Computed values

Calculations on Al3P2As [Pmm2] (+1.2% shear strain between [001] and [100]) with DFT (r2SCAN) yield an electron effective mass m* of 0.31 m_0.
Calculations on NiSnCl6 (nickel hexachlorostannate) [#146] with DFT (LDA) yield a volume of 21.9 Å³ per atom.
Calculations on LiNa2CuSe2 [#187] (+1% equibiaxial strain in (0001)) with PW91 yield a theoretical band gap E_g of 0.43 eV.
When BaTiO3 (Pm-3m) is measured, the band gap is 3.41 eV (thermal gap from high-temperature equilibrium conductivity (above 600 C), conductivity minimum vs PO2). With DFT (r2SCAN), we obtain for cubic perovskite barium titanate a theoretical direct band gap of 2.378 eV.
With DFT (LDA), we obtain for MgZnO2 [#6] an electron effective mass m* of 0.26 m_0.
With DFT (PBEsol), we obtain for GaBP2 [P3m1] a volume of 15.6 Å³ per atom.
Calculations on Li9Ge4 [#194] with revTPSS yield a density of states N(E) averaged over approximately E_F ± 0.4 eV of 0.203 states/eV per atom.
Calculations on HfPt2Se6 [#164] with DFT (LDA) (remark: doubtful: it includes the strain energy of another functional's geometry) yield a ΔH_f of -0.66 eV per atom.
Calculations on HfMoO5 [#5] (at p = 2 GPa) with PET-MAD-S 1.6 (machine-learned potential) yield a volume of 12.1 Å³ per atom.
With HSE06@PBE, we obtain for ZrI4 [P2/c] a theoretical band gap E_g of 2.96 eV.
Calculations on Sc2Ge2Te5 [P-3m1] with rVV10 yield a hole conductivity effective mass (directional harmonic mean) of 0.815 m_0, a Hill-averaged shear modulus G_H of 20.82 GPa, a VRH Young's modulus of 52.36 GPa, an elastic tensor component C11 of 74.90 GPa and an elastic tensor component C12 of 20.25 GPa.
In the lab, unstrained WS2 (P63/mmc) shows a volume of 17.68 Å³/atom (diffraction). Calculations on WS2 (tungsten disulfide) [#194] (+1.5% equibiaxial strain in (0001)) with GFN1-xTB (tight binding) yield a volume of 17.5 Å³ per atom.
With DFT (PBEsol), we obtain for YScInN3 [#12] (at p = 4 GPa) a theoretical direct band gap of 1.499 eV.
Experiment gives Sr2SnO4 (Cmce) an optical gap of 4.6 eV (roughly, at an unstated temperature, by optical absorption). Calculations on Ruddlesden-Popper Sr2SnO4 [I4/mmm] with DFT (PBEsol) yield a theoretical direct band gap of 3.275 eV.
Calculations on a sheet of IrAsI (-1.5% biaxial strain in its plane) with DFT (PBEsol) (remark: doubtful) yield a work function φ of 4.32 eV.
In the lab, SbSeI (Pnma) shows a = 8.708, b = 4.131, c = 10.422 Å (on the paper's own axes). In the lab, unstrained SbSeI (Pnma) shows a density of 5.88 g/cm³ (298 K, X-ray). Calculations on SbSeI (antimony selenoiodide) [#62] (-2.4% equibiaxial strain in (100)) with PBE+D3(BJ) yield a cell parameter a of 8.773 Å, a length of lattice vector b of 4.009 Å, a unit cell dimension c of 10.15 Å, a density ρ of 6.095 g/cm³, a mean nearest-neighbour distance of 2.814 Å and a minimum first-shell coordination distance d_min of Sb of 2.655 Å.
With PET-OMAD-S (machine-learned potential), we obtain for HfZr3C3N [#160] a Hill-averaged shear modulus G_H of 155.0 GPa, a VRH Young's modulus of 378.6 GPa, an elastic tensor component C11 of 423.5 GPa, an elastic tensor component C12 of 116.5 GPa, an elastic tensor component C13 of 139.5 GPa and an elastic tensor component C33 of 398.8 GPa.
Calculations on cubic perovskite rubidium nickel fluoride with DFT (PBE) yield a largest local magnetic moment (spin contribution) of 1.583 μ_B.
Calculations on CuFeNi6 [Cmmm] with DFT (PBE) yield a density of states N(E) averaged over approximately E_F ± 0.4 eV of 0.991 states/eV per atom, a degree of spin polarisation around E_F of -51.17 % and a largest local magnetic moment (spin contribution) of 2.763 μ_B.
With PBE+D3(BJ), we obtain for GeSSe [P3m1] (-2% uniaxial strain along [11-20]) a strain averaged over the two transverse directions of 0.674 %.
In the lab, TiO2 (anatase, I41/amd) shows a hole mass of 0.8 m_e. With LAK, we obtain for TiO2 (titanium dioxide) [#227] (remark: doubtful) a hole conductivity effective mass (directional harmonic mean) of 1.378 m_0.
Calculations on LaZrNO2 [Pmma] with DFT (r2SCAN) yield a volume of 14.4 Å³ per atom.
As measured, WC (simple hexagonal metal sublattice, P-6m2) has a formation enthalpy of -0.21 eV/atom (298 K). Calculations on WC (tungsten carbide) [#225] with DFT (PBEsol) yield a ΔH_f of 0.22 eV per atom.
With B3LYP, we obtain for NaLiGa2Se4 [C2221] (+1.5% uniaxial strain along [010], other dimensions held) a theoretical band gap E_g of 3.13 eV.
Calculations on Sb2V2P3Cl3 [#25] (at p = 2 GPa) with MACE-MPA-0 (machine-learned potential) yield a volume of 21.7 Å³ per atom.
With DFT (LDA), we obtain for Ge8SSe7 [Cm] (-1.5% uniaxial strain along [010]) (remark: doubtful) a hole conductivity effective mass (directional harmonic mean) of 0.397 m_0.
Calculations on Sn5Si7 [P3m1] (+1.6% biaxial strain in the (10-10) plane, other dimensions held) with hybrid DFT (HSE06) yield a theoretical band gap E_g of 0.26 eV.
Calculations on Sr2ZrRuO6 [#87] (+0.5% axial strain in the [100] direction) with MACE-MPA-0 (machine-learned potential) yield an energy relative to the unstrained structure of 0.161 meV per atom and a tension-positive uniaxial stress of 0.766 GPa.
Experimentally, unstrained MgSiN2 (wurtzite-derived orthorhombic, Pna21) has a highest zone-centre phonon of 1026 cm⁻¹ (powder, Raman). Calculations on chalcopyrite magnesium silicon nitride [#122] (-1.2% equibiaxial strain in (001)) with DFT (r2SCAN) (remark: without LO-TO splitting) yield an ω_max(Γ) of 892 cm^-1.
With DFT (r2SCAN), we obtain for Co2PtPdSi2 [P-4m2] (+4.5% uniaxial strain along [001], other dimensions held) a density of states N(E) averaged over approximately E_F ± 0.2 eV of 0.523 states/eV per atom.
With DFT (r2SCAN), we obtain for MnFe3Co2Ni2 [#69] (+2% equibiaxial strain in (001)) a density of states N(E) averaged over approximately E_F ± 0.2 eV of 0.619 states/eV per atom, a degree of spin polarisation around E_F of -56.91 % and a largest local magnetic moment (spin contribution) of 3.652 μ_B.
In experiments on CdTe (F-43m), the volume is 34.01 Å³/atom (diffraction). With DFT (PBE), we obtain for cinnabar-type CdTe [P3221] a volume of 32.3 Å³ per atom.